r2SCAN predicts that L21 Fe2MnSi has a largest atomic moment of 2.76 μB, a magnetisation of 0.00 T, a size of the spin polarisation at Fermi level of 0.0 % and a lead of parallel spins over the best other order of -50 meV per magnetic atom. In experiments on it, the saturation moment per atom is 0.4625 μB (2 K, spontaneous magnetization).